Q: What does mBJ give for Y2ScGaO6 (yttrium scandium gallium oxide) (#146)?
A: The calculated min. direct gap is 5.762 eV.

Q: What does LDA give for Mg2LaCu9 (P63/mmc)?
A: The mean atomic volume is 14.0 Å³ per atom.

Task: estimate the WC result for a 2D slab of CdI2 (cadmium iodide) (remark: without LO-TO splitting).
Answer: top zone-centre optical mode 157 cm⁻¹

Q: What does MACE-MPA-0 (machine-learned potential) give for NbTiO4 (niobium titanium oxide) (#123) (+1.6% uniaxial strain along [001])?
A: The E_strain is 3.728 meV per atom and the σ (uniaxial, tension positive) is 7.340 GPa.

Task: estimate the SevenNet-0+D3(BJ) (machine-learned potential) result for Sr2HfSnO6 (strontium hafnium tin oxide) (#87) (+2% uniaxial strain along [110], other dimensions held) (remark: without LO-TO splitting).
Answer: top zone-centre optical mode 755 cm⁻¹

Q: What does PBEsol+U give for the Gd-Pt compound GdPt3 (#221) (on the lattice of GdIr3)?
A: The net magnetic moment μ is 1.75 μB/atom.

Task: estimate the PBE result for L10 FePd (P4/mmm).
Answer: mean atomic volume 13.9 Å³ per atom

Task: estimate the PET-MAD-S 1.6 (machine-learned potential) result for Na4AuBiS4 (sodium gold bismuth sulfide) (#12) (-1.2% uniaxial strain along [010]).
Answer: mean atomic volume 24.3 Å³ per atom

Task: estimate the LAK result for Pd8Ge3Si (Pmm2).
Answer: density of states N(E) averaged over approximately EF ± 0.4 eV 0.408 states/eV per atom

Task: estimate the PET-OMat-S (machine-learned potential) result for NiSi (nickel silicide) (#59) (-1.2% uniaxial strain along [010]).
Answer: lowest Γ-point phonon frequency excluding acoustic modes (imaginary reported as negative) 180.8 cm⁻¹

Q: What does PBE give for the In-Al-Bi compound In2AlBi3 (#156)?
A: The mean atomic volume is 38.1 Å³ per atom.

Q: What does rev-vdW-DF2 give for InB5As6 (#38)?
A: The calculated band-gap energy is 0.00 eV.

Q: What does PBEsol give for Si4C3Ge (#6) (-2% biaxial strain in the (001) plane)?
A: The density of states N(E) averaged over approximately EF ± 0.2 eV is 0.123 states/eV per atom, the E_strain is 8.252 meV per atom and the mean biaxial stress (tension positive) is -5.502 GPa.

Task: estimate the LDA result for inverse perovskite Sc3InN.
Answer: mean atomic volume 16.7 Å³ per atom
When Sc3InN (Pm-3m) is measured, the volume is 17.60 Å³/atom (diffraction).

Q: What does HSE06@PBE give for LaY2LuO6 (lanthanum yttrium lutetium oxide) (#6) (+2.25% shear strain between [001] and [010])?
A: The calculated min. direct gap is 5.953 eV.

Q: What does PBEsol give for AgVSe2 (R-3m) (remark: not the ground state)?
A: The net magnetic moment μ is 0.50 μB/atom.